First-principles data

tetragonal SrCuO2, -1.2% biaxial strain in the (100) plane; r2SCAN; lattice constant c: 3.407 Å; density: 5.874 g/cm³; mean distance to the nearest neighbour: 2.101 Å; shortest distance from Sr to its first shell of neighbours: 2.574 Å; longest distance from Sr to its first shell of neighbours: 2.604 Å; strain normal to the (100) plane: 0.804 %; vs experiment: unstrained SrCuO2 (Cmcm): density = 5.32 g/cm³ (single crystal, X-ray density); unstrained SrCuO2 (P4/mmm): a = 3.928, c = 3.433 Å
rhombohedral In4Al3Sb2As5 [R3m], -1.6% biaxial strain in the (10-10) plane; r2SCAN; lattice constant c: 72.50 Å; density: 5.030 g/cm³; mean distance to the nearest neighbour: 2.556 Å; shortest distance from Al to its first shell of neighbours: 2.427 Å; longest distance from Al to its first shell of neighbours: 2.647 Å; strain normal to the (10-10) plane: 1.204 %
Au2CuAsO4 [P1]; PBEsol (remark: doubtful); lattice constant c: 5.514 Å
rhombohedral ordered In0.4Al0.6P [R3m], -1.5% biaxial strain in the (10-10) plane; r2SCAN; lattice constant c: 48.26 Å; density: 3.505 g/cm³; mean distance to the nearest neighbour: 2.390 Å; shortest distance from P to its first shell of neighbours: 2.331 Å; longest distance from P to its first shell of neighbours: 2.532 Å; strain normal to the (10-10) plane: 1.065 %
C14 TaCo2 [P63/mmc], +4.5% uniaxial strain along [11-20]; r2SCAN; lattice constant c: 7.625 Å; density: 13.12 g/cm³; mean distance to the nearest neighbour: 2.470 Å; shortest distance from Co to its first shell of neighbours: 2.346 Å; longest distance from Co to its first shell of neighbours: 2.466 Å; mean transverse strain: -1.163 %; vs experiment: unstrained TaCo2 (α, MgZn2 type, P63/mmc): a = 4.797, c = 7.827 Å (X-ray diffraction), density = 12.73 g/cm³ (X-ray density, X-ray diffraction)
rhombohedral Au2TeBr6 [R-3]; rev-vdW-DF2 (remark: doubtful); lattice constant c: 18.82 Å
tetragonal Pd2Pt2Al [I4/mmm], +2% uniaxial strain along [100]; r2SCAN; lattice constant c: 18.07 Å; density: 14.17 g/cm³; mean distance to the nearest neighbour: 2.642 Å; shortest distance from Pd to its first shell of neighbours: 2.553 Å; longest distance from Pd to its first shell of neighbours: 2.889 Å; mean transverse strain: -0.785 %
tetragonal In5H9 [I4mm]; rev-vdW-DF2 (remark: doubtful); lattice constant c: 4.815 Å
La4Ti3O12 [R-3], -1% biaxial strain in the (11-20) plane; r2SCAN; lattice constant c: 25.94 Å; density: 6.399 g/cm³; mean distance to the nearest neighbour: 2.018 Å; shortest distance from O to its first shell of neighbours: 1.861 Å; longest distance from O to its first shell of neighbours: 2.102 Å; strain normal to the (11-20) plane: 0.715 %; vs experiment: unstrained La4Ti3O12 (12R, R-3): a = 5.551, c = 26.178 Å
tetragonal Cs2PdHgBr6 [I4/mmm], -2% uniaxial strain along [100]; HSE06; lattice constant c: 11.46 Å; density: 4.798 g/cm³; mean distance to the nearest neighbour: 2.752 Å; shortest distance from Br to its first shell of neighbours: 2.450 Å; longest distance from Br to its first shell of neighbours: 2.460 Å; mean transverse strain: 0.653 %
trigonal ordered Hf0.75Zr0.25Sb0.5As0.5 [P-3m1], -1.5% biaxial strain in the (10-10) plane; r2SCAN; lattice constant c: 25.98 Å; density: 9.855 g/cm³; mean distance to the nearest neighbour: 2.711 Å; shortest distance from Sb to its first shell of neighbours: 2.907 Å; longest distance from Sb to its first shell of neighbours: 2.951 Å; strain normal to the (10-10) plane: 1.601 %
rhombohedral In2Ga3Al2P7 [R3m], +1.5% uniaxial strain along [1-100]; r2SCAN; lattice constant c: 67.73 Å; density: 3.828 g/cm³; mean distance to the nearest neighbour: 2.385 Å; shortest distance from Ga to its first shell of neighbours: 2.350 Å; longest distance from Ga to its first shell of neighbours: 2.422 Å; mean transverse strain: -0.353 %
rhombohedral MoAgCl6 [R-3], +1% uniaxial strain along [1-100]; r2SCAN; lattice constant c: 17.10 Å; density: 3.617 g/cm³; mean distance to the nearest neighbour: 2.384 Å; shortest distance from Cl to its first shell of neighbours: 2.338 Å; longest distance from Cl to its first shell of neighbours: 2.346 Å; mean transverse strain: -0.279 %
In2Ni3As [R-3m]; r2SCAN (remark: doubtful); lattice constant c: 10.99 Å
KCl3 [R-3m]; PBEsol; lattice constant c: 20.85 Å; density: 1.574 g/cm³; mean distance to the nearest neighbour: 2.496 Å
orthorhombic C4H11NO2S [Pmn21]; HSE06+D3 (remark: doubtful: two programs disagree under rVV10); lattice constant c: 6.372 Å; vs experiment: a = 7.733, b = 6.629, c = 6.587 Å (100 K, diffraction, on the paper's own axes)
hexagonal ScAuAl [P-62c], +1.6% biaxial strain in the (10-10) plane; PBEsol (remark: doubtful: the k-mesh, or the interpolation on it, may be too coarse); lattice constant c: 7.556 Å; shortest distance from Sc to its first shell of neighbours: 2.844 Å; longest distance from Sc to its first shell of neighbours: 3.222 Å; vs experiment: unstrained ScAuAl (P-62c): a = 7.229, c = 7.242 Å (single crystal, 295 K, single-crystal X-ray diffraction)
rhombohedral Mn2MoN [R3m], +2% biaxial strain in the (11-20) plane; PBEsol; lattice constant c: 20.95 Å; density: 8.579 g/cm³; mean distance to the nearest neighbour: 2.116 Å; shortest distance from N to its first shell of neighbours: 1.941 Å; longest distance from N to its first shell of neighbours: 2.000 Å; strain normal to the (11-20) plane: -1.682 %
tetragonal Ti4O5 [I4/m], -2% biaxial strain in the (100) plane; r2SCAN; lattice constant c: 4.060 Å; density: 5.058 g/cm³; mean distance to the nearest neighbour: 2.022 Å; shortest distance from O to its first shell of neighbours: 1.997 Å; longest distance from O to its first shell of neighbours: 2.150 Å; strain normal to the (100) plane: 2.971 %; vs experiment: unstrained Ti4O5 (tetragonal, I4/m): a = 6.632, c = 4.156 Å (phase stable below 720 C, X-ray diffraction)
trigonal MgSn2O3 [P3m1]; r2SCAN (remark: doubtful); lattice constant c: 22.82 Å
tetragonal Sr2Pt4Si3 [I-4m2], -1% biaxial strain in the (100) plane; r2SCAN; lattice constant c: 19.90 Å; density: 9.922 g/cm³; mean distance to the nearest neighbour: 2.587 Å; shortest distance from Si to its first shell of neighbours: 2.380 Å; longest distance from Si to its first shell of neighbours: 2.556 Å; strain normal to the (100) plane: 1.164 %
beta-cristobalite SiO2 [I-42d], -2.4% biaxial strain in the (100) plane; HSE06; lattice constant c: 7.160 Å; density: 2.267 g/cm³; mean distance to the nearest neighbour: 1.608 Å; shortest distance from O to its first shell of neighbours: 1.606 Å; longest distance from O to its first shell of neighbours: 1.610 Å; vs experiment: unstrained SiO2 (amorphous, fused quartz): density = 2200 kg/m³ (298 K); unstrained SiO2 (β-cristobalite, I-42d): a = 5.07, c = 7.17 Å
trigonal Ir3AgCu2 [P3m1], +0.5% biaxial strain in the (10-10) plane; r2SCAN; lattice constant c: 13.31 Å; density: 15.97 g/cm³; mean distance to the nearest neighbour: 2.615 Å; shortest distance from Cu to its first shell of neighbours: 2.515 Å; longest distance from Cu to its first shell of neighbours: 2.718 Å; strain normal to the (10-10) plane: -0.368 %
tetragonal Hf2FeIn [P4/mmm]; PBEsol (remark: doubtful); lattice constant c: 7.468 Å
rhombohedral RbBrF2 [R-3m]; HSE06 (remark: doubtful: two programs disagree under PBEsol); lattice constant c: 18.38 Å
trigonal CsHgTlCl6 [P312], +3% uniaxial strain along [11-20]; HSE06; lattice constant c: 7.712 Å; density: 3.869 g/cm³; mean distance to the nearest neighbour: 2.700 Å; shortest distance from Hg to its first shell of neighbours: 2.626 Å; longest distance from Hg to its first shell of neighbours: 2.796 Å; mean transverse strain: -1.316 %
rhombohedral ScZn3AlO6 [R3m], -1.5% biaxial strain in the (11-20) plane; HSE06; lattice constant c: 40.61 Å; density: 4.945 g/cm³; mean distance to the nearest neighbour: 1.934 Å; shortest distance from O to its first shell of neighbours: 1.857 Å; longest distance from O to its first shell of neighbours: 2.133 Å; strain normal to the (11-20) plane: 1.500 %
rhombohedral CuGaTi2O6 [R3], -3.6% biaxial strain in the (10-10) plane; PBEsol; lattice constant c: 13.18 Å; density: 5.568 g/cm³; mean distance to the nearest neighbour: 1.885 Å; shortest distance from Ti to its first shell of neighbours: 1.854 Å; longest distance from Ti to its first shell of neighbours: 2.131 Å; strain normal to the (10-10) plane: 3.666 %
CdZn2O3 [P3m1], +2.25% biaxial strain in the (10-10) plane; r2SCAN; lattice constant c: 17.09 Å; density: 5.979 g/cm³; mean distance to the nearest neighbour: 2.026 Å; shortest distance from Cd to its first shell of neighbours: 2.171 Å; longest distance from Cd to its first shell of neighbours: 2.226 Å; strain normal to the (10-10) plane: -2.771 %
C52H62Si2 [P-1], at 1.5 GPa; r2SCAN+D3(BJ) (remark: doubtful: two programs disagree under rVV10); lattice constant c: 17.64 Å; vs experiment: C52H62Si2 (P-1): a = 7.7, b = 8.246, c = 17.916 Å (single crystal, 123 K, single-crystal X-ray diffraction, on the paper's own axes)
tetragonal HgCr2O4 [I41/amd], -2% biaxial strain in the (100) plane; r2SCAN; lattice constant c: 8.450 Å; density: 7.627 g/cm³; mean distance to the nearest neighbour: 2.015 Å; shortest distance from Hg to its first shell of neighbours: 2.171 Å; longest distance from Hg to its first shell of neighbours: 2.184 Å; strain normal to the (100) plane: 2.165 %; vs experiment: unstrained HgCr2O4 (cubic F, Fd-3m): density = 7540 kg/m³, or 7.54 g/cm³
scheelite-type LuVO4 [I41/a], -1.2% biaxial strain in the (110) plane; r2SCAN; lattice constant c: 10.87 Å; density: 7.133 g/cm³; mean distance to the nearest neighbour: 1.821 Å; shortest distance from V to its first shell of neighbours: 1.721 Å; longest distance from V to its first shell of neighbours: 1.734 Å; strain normal to the (110) plane: 1.209 %; vs experiment: unstrained LuVO4 (zircon type, I41/amd): density = 6.23 g/cm³